hexagonal VB2N2 in P63/mmc, hexagonal by r2SCAN meta-GGA => maximum magnetic moment on an individual atom 0.89 μ_B, magnetization 0.00 T, absolute DOS spin polarization at EF 0.0 %, energetic preference for ferromagnetism over the lowest-lying alternative ordering -25.4 meV per magnetic atom
orthorhombic FeOsO4 in P21212, orthorhombic by r2SCAN+U => energy relative to competing phases -27 meV per atom
Li3CaMnN3 in R-3 by DFT (PBE) => theoretical density 3.00 g cm⁻³, energy relative to competing phases -33 meV per atom, cohesive energy (E_coh) 3.99 eV per atom
monoclinic Li2CoTiO4 in P2/c, monoclinic by r2SCAN+U => maximum magnetic moment on an individual atom 2.59 μ_B, magnetization 0.00 T, energetic preference for ferromagnetism over the lowest-lying alternative ordering -1 meV per magnetic atom
hexagonal InGaO3 in P63/mmc, hexagonal by DFT (PBE) => volume per atom 12.0 Å^3/atom; vs experimental value: volume 11.42 Å³/atom (diffraction)
monoclinic AuSeBr in P21/c, monoclinic by HSE06 hybrid DFT => calculated energy gap 1.56 eV
cubic LiAgTe in F-43m, cubic by r2SCAN+rVV10 => net spin moment 0.00 μB per atom
Ruddlesden–Popper Sr4Ti3O10 by HSE06 hybrid DFT => calculated energy gap 3.38 eV; vs experimental value: Sr4Ti3O10 (I4/mmm): band gap 3.39 eV (film, 49.3 nm, in the basal plane, ellipsometry and reflectivity)